{"formula": "Au1 In3 Ni2", "sg": "Cmmm, #65", "case": "ε_[010] = +1%, uniaxial", "xc": "GGA-PBE", "mean density of states in a window of roughly ±0.2 eV centred on E_F [states/eV per atom]": 0.528, "E(ε) − E(0) [meV per atom]": 0.436, "stress along the uniaxial loading direction (positive for tension) [GPa]": 0.937}
{"formula": "As1 In1", "sg": "P6₃mc, #186", "case": "cell parameters taken from InP", "xc": "PBE0", "calculated direct gap E_g,dir [eV]": 1.867, "measured": "As1 In1 (wurtzite, P63mc): band gap 0.48 eV (nanostructure, 10 K, polarized photocurrent spectroscopy)"}